{"formula": "SnSi3", "sg": "P-4m2", "xc": "PBEsol", "wavenumber of the lowest-lying optical phonon at the Brillouin zone centre (negative if imaginary) [cm^-1]": 88.36}
{"formula": "CdSiN2", "sg": "R3m", "xc": "PBE", "remark": "without LO-TO splitting", "highest-frequency Γ mode without LO–TO splitting [cm^-1]": 1040}
{"formula": "antifluorite dilithium oxide", "case": "+2.4% biaxial strain parallel to (001)", "xc": "PBEsol", "remark": "without LO-TO splitting", "highest-frequency Γ mode without LO–TO splitting [cm^-1]": 541, "experimental value": "unstrained Li2O (antifluorite, Fm-3m): highest zone-centre phonon 520 cm⁻¹ (powder, Raman spectroscopy)"}
{"formula": "Y2AgCuCl8", "sg": "P-4", "xc": "SCAN", "theoretical minimum direct band gap [eV]": 3.346}
{"formula": "ScYSi2O7", "sg": "C2", "xc": "LDA", "remark": "doubtful: it includes the strain energy of another functional's geometry", "ΔEf [eV atom⁻¹]": -3.60}
{"formula": "Ta3AlC2", "sg": "P6_3/mmc", "case": "+2% biaxial strain parallel to (0001)", "xc": "PBE", "DOS near EF (about ±0.4 eV) [states/eV per atom]": 0.268, "E_strained − E_unstrained [meV atom⁻¹]": 15.00, "average of the two in-plane principal stresses (tension taken as positive) [GPa]": 8.111}
{"formula": "In2GaAl2Sb5", "sg": "Cm", "case": "-4.5% biaxial strain parallel to (001)", "xc": "HSE06@PBE", "theoretical minimum direct band gap [eV]": 1.007}
{"formula": "layered hexagonal scandium(III) nitride", "xc": "PBE", "remark": "doubtful", "average electronic part of the relative permittivity": 8.083, "isotropically averaged refractive index n(λ → ∞)": 2.843, "experimental value": "ScN (Fm-3m): electronic permittivity 8.3 (film, spectroscopic ellipsometry), refractive index 2.46"}
{"formula": "titanium orthosilicate", "sg": "Cmmm", "xc": "GW (G₀W₀@PBEsol)", "theoretical Eg [eV]": 2.85}
{"formula": "BiCuSeO", "sg": "P4/nmm", "case": "pressurized to 2.5 GPa", "xc": "HSE06", "theoretical Eg [eV]": 1.17, "experimental value": "BiCuSeO (tetragonal ZrSiCuAs-type, P4/nmm) at ambient pressure: band gap 0.84 eV (powder, UV-Vis-NIR diffuse reflectance)"}
{"formula": "PtCu2Al", "sg": "R-3m", "xc": "PET-OMat-S (machine-learned potential)", "cell volume per atom [Å³ per atom]": 13.7}
{"formula": "hcp metallic silver", "sg": "P6_3/mmc", "xc": "PBEsol", "C13 [GPa]": 80.77, "C33 [GPa]": 195.7, "C44 [GPa]": 31.23, "polycrystalline Poisson's ratio ν (Hill average)": 0.362, "speed of sound (longitudinal, polycrystalline) [km s⁻¹]": 3.910, "transverse elastic wave velocity in the polycrystal [km s⁻¹]": 1.818, "experimental value": "Ag (Fm-3m): longitudinal speed of sound 3600 m/s, or 3.6 km/s (typical value), transverse speed of sound 1.59 km/s (293 K, isotropic solid); Ag (fcc, Fm-3m): Poisson's ratio 0.37 (annealed)"}
{"formula": "Mn2CoAuSb2", "sg": "R3m", "xc": "PET-OMat-S (machine-learned potential)", "cell volume per atom [Å³ per atom]": 19.2}
{"formula": "zinc-blende ZnO", "xc": "LDA", "cell volume per atom [Å³ per atom]": 11.2, "experimental value": "ZnO (P63mc): volume 11.90 Å³/atom (293 K, diffraction)"}
{"formula": "Nb2Cr2CN", "sg": "P4mm", "xc": "PBEsol", "cell volume per atom [Å³ per atom]": 11.1}
{"formula": "Au3In4Sn2", "sg": "P-3m1", "case": "ordered, space group P-3m1, 67% unlike pairs", "xc": "r2SCAN", "ΔEf [eV atom⁻¹]": -0.23}